Calculated properties

formula; space group; system; functional; remark; result; experimental value
triclinic (CH4)8(CS2); No. 1; -; r²SCAN+rVV10; -; volume 10.0 Å³ per atom; -
Zr2GeSiSe2; P21/m; -; DFT-r2SCAN; -; bulk modulus 104 GPa; -
rhombohedral zinc titanium oxide Zn6Ti13O32; No. 146; -; r²SCANh; -; magnetic moment 0.00 μB per atom; -
cubic manganese titanium oxide Mn6TiO8; No. 225; -; DFT-HSE06; -; computed band gap 3.40 eV; -
trigonal Li2N2H6Te; No. 164; -; vdW-DF3-opt2; -; "density 1.84 g/cm³; energy above competing phases 39 meV/atom"; -
Li3Ba4ZrSi4; P-42m; (001) surface; r²SCAN+rVV10; -; work function 2.08 eV; -
scheelite-type silver perrhenate; -; -; DFT-r2SCAN; -; bulk modulus 48 GPa; bulk modulus = 31 GPa
orthorhombic Ca3AsN; No. 62; -; DFT-r2SCAN; -; magnetic moment 0.00 μB per atom; -
orthorhombic tin(II) phosphite; No. 64; -; DFT-r2SCAN; -; computed band gap 3.81 eV; -
orthorhombic radium cadmium arsenide RaCd2As2; No. 62; -; r²SCAN+rVV10; -; "shear modulus 24 GPa; Young's modulus 63 GPa"; -
Y2RuIr3; R-3m; (11-23) surface; DFT-r2SCAN; -; work function 3.90 eV; -
monoclinic Bi2Sr2O2S3; No. 12; -; DFT-r2SCAN; -; volume 22.9 Å³ per atom; -
Ti3AlGeSi4; I41/amd; (116) surface; DFT-r2SCAN; -; surface energy 1.73 J/m²; -
triclinic Nd3Cu2TiPO28S3Te4; No. 1; -; r²SCAN+U; 4f moments left out; "largest atomic moment 0.74 μB; magnetisation 0.00 T; lead of parallel spins over the best other order -0.7 meV per magnetic atom"; -
monoclinic lanthanum bismuth niobium oxide La12BiNb3O28; No. 6; -; DFT-HSE06; -; computed band gap 3.77 eV; -
BiMg2VO6; Cmcm; -; DFT-r2SCAN; -; electronic permittivity by r2SCAN 3.73; -
hexagonal Re3Co intermetallic; No. 194; (10-10) facet; RPBE; -; adsorption energy of N by RPBE -0.87 eV; -
cubic yttrium orthoaluminate; No. 206; -; DFT-r2SCAN; -; volume 11.7 Å³ per atom; YAlO3 (P63/mmc): volume = 12.34 Å³/atom (diffraction)
K3Sc3PoSe5; P-62m; -; DFT-r2SCAN; -; magnetic moment 0.00 μB per atom; -
monoclinic Mg3Cs4As2S2; No. 3; -; HSE06+D3; -; computed band gap 1.86 eV; -
tetragonal PdTl2 intermetallic; No. 140; (110) facet; DFT-r2SCAN; on the second side of (110), O next to Pd and Tl, H to Pd; "barrier to splitting gaseous H2O in r2SCAN 1.00 eV; barrier to splitting adsorbed H2O in r2SCAN 1.24 eV; transition-state energy for splitting H2O in r2SCAN 1.00 eV"; -
monoclinic zirconium indium nitride Zr4InN; No. 10; neutral N monovacancy (VN), N-rich growth conditions; DFT-r2SCAN; -; formation energy 4.07 eV; -
W2NiPt3; Pmmn; (110) surface; PET-MAD, on structures that it relaxed and DFT didn't; on (110), with the saddle 0.45 eV below the gas; barrier to splitting gaseous H2O by a learned potential, which relaxed the structures 0.00 eV; -
tetragonal calcium magnesium selenide Ca3Mg2Se5; No. 82; -; r²SCAN+rVV10; -; static permittivity that screens a point charge 15.3; -
Cs4ZnSe3; P21/m; -; DD-r²SCANH with spin-orbit coupling; -; excess of the least direct gap over the band gap by DD-r2SCANH 0.00 eV; -
monoclinic IrSiP3; No. 7; -; DD-r²SCANH with spin-orbit coupling; -; computed band gap 1.29 eV; -
rhombohedral In15BeAs15Se; No. 160; -; HSEsol; -; magnetic moment 0.00 μB per atom; -
Mg7Hg6MoTe13I; R3; -; r²SCAN+rVV10; -; "density 5.62 g/cm³; energy above competing phases 143 meV/atom; cohesive energy 2.53 eV/atom; states at Fermi level 0.01 per eV per atom"; -
monoclinic C2H6ON2(001); No. 14; -; r²SCAN+rVV10; -; surface energy 0.14 J/m²; -
monoclinic ScSm2Ba3Li3O9; No. 15; -; r²SCAN+rVV10; -; "density 5.90 g/cm³; energy above competing phases 18 meV/atom"; -
orthorhombic Ti2CrTc3 intermetallic; No. 65; -; DFT-r2SCAN; -; volume 14.1 Å³ per atom; -
orthorhombic Sc2CaO3F; No. 63; -; DFT-PBEsol; -; volume 11.9 Å³ per atom; -